{"formula": "indium monosulfide", "sg": "Pnnm", "case": "As substituting for S, 12.5% As doping", "xc": "HSE", "calculated widest gap near the Fermi level [eV]": 1.093, "calculated gap between filled and empty levels [eV]": 0.000, "experimental value": "undoped InS (orthorhombic, Pnnm): band gap = 2.11 eV (single crystal, 10 K, optical absorption)"}
{"formula": "K4ZnAsP", "sg": "R3m", "xc": "LDA", "calculated widest gap near the Fermi level [eV]": 0.760, "calculated gap between filled and empty levels [eV]": 0.760}
{"formula": "ordered Sn0.5Ge0.5O2", "sg": "Cmmm", "xc": "HSE06@PBE", "calculated widest gap near the Fermi level [eV]": 3.074, "calculated gap between filled and empty levels [eV]": 3.074}
{"formula": "ordered CdS0.2Se0.8", "sg": "R3m", "xc": "r2SCAN+rVV10", "calculated widest gap near the Fermi level [eV]": 0.920, "calculated gap between filled and empty levels [eV]": 0.920}
{"formula": "ordered W0.5Mo0.5SeS", "sg": "P3m1", "case": "neutral Se monovacancy (site 3 of 4), 36-site supercell", "xc": "r2SCAN+rVV10", "calculated widest gap near the Fermi level [eV]": 0.449, "calculated gap between filled and empty levels [eV]": 0.449, "experimental value": "W0.5Mo0.5SeS (alloy, P63/mmc): optical gap = 1.74 eV (nanostructure, UV-Vis absorbance)"}
{"formula": "In2GaAl3N6", "sg": "P3m1", "case": "S substituting for N (site 4 of 6), site fraction 1/18", "xc": "r2SCAN+D3(BJ)-ATM", "calculated widest gap near the Fermi level [eV]": 1.149, "calculated gap between filled and empty levels [eV]": 0.000}
{"formula": "β-Si3N4", "sg": "P63/m", "case": "C substituting for N (site 1 of 2), 6.25% C", "xc": "HSE", "calculated widest gap near the Fermi level [eV]": 2.339, "calculated gap between filled and empty levels [eV]": 1.959, "net spin moment of the cell [μB]": 1, "largest spin moment on one atom [μB]": 0.387, "experimental value": "undoped Si3N4 (c (cubic), Fd-3m): band gap = 4.8 eV"}
{"formula": "CuGaW2O8", "sg": "P2", "case": "neutral Cu-on-W antisite defect (6-fold site), 24-site supercell", "xc": "HSE", "remark": "doubtful", "calculated widest gap near the Fermi level [eV]": 1.134}
{"formula": "ordered Sr0.5Ca0.5Cd2P2", "sg": "C2/m", "case": "neutral Cd monovacancy (site 1 of 2), 30-site supercell", "xc": "r²SCAN", "calculated widest gap near the Fermi level [eV]": 1.301, "calculated gap between filled and empty levels [eV]": 0.000}
{"formula": "silicon clathrate VIII", "xc": "GGA-PBE", "calculated widest gap near the Fermi level [eV]": 1.346, "calculated gap between filled and empty levels [eV]": 1.346, "experimental value": "Si (phase not stated): band gap = 1.12 eV (near room temperature)"}
{"formula": "tetragonal silicon disulfide", "sg": "I-42d", "case": "neutral Si monovacancy, 30-site supercell", "xc": "PBE+D3", "calculated widest gap near the Fermi level [eV]": 2.226, "calculated gap between filled and empty levels [eV]": 2.226}
{"formula": "HgBe3S4", "sg": "Cm", "xc": "mBJ", "calculated widest gap near the Fermi level [eV]": 2.598, "calculated gap between filled and empty levels [eV]": 2.598}
{"formula": "AuAlC2N4", "sg": "C2/m", "case": "B substituting for C, 25% B doping", "xc": "mBJ", "calculated widest gap near the Fermi level [eV]": 2.616, "calculated gap between filled and empty levels [eV]": 0.000}
{"formula": "Ba2ScTaO6", "sg": "P4/mmm", "case": "neutral Ba monovacancy, 30-site supercell", "xc": "GGA-PBEsol", "calculated widest gap near the Fermi level [eV]": 1.640, "calculated gap between filled and empty levels [eV]": 0.000, "experimental value": "undoped Ba2ScTaO6 (Fm-3m): band gap = 4.66 eV (powder, diffuse reflectance)"}
{"formula": "Cs2PbO3", "sg": "Cmcm", "xc": "GGA-PBEsol", "calculated widest gap near the Fermi level [eV]": 1.563, "calculated gap between filled and empty levels [eV]": 1.563}
{"formula": "HfTiO4", "sg": "P21212", "case": "neutral Hf-on-Ti antisite, 24-atom cell", "xc": "HSE", "calculated widest gap near the Fermi level [eV]": 4.537, "calculated gap between filled and empty levels [eV]": 4.537, "experimental value": "HfTiO4 (orthorhombic, Pbcn): optical gap = 3.42 eV (film, annealed, indirect allowed transition, XPS Hf:Ti 0.38:0.62, optical absorption)"}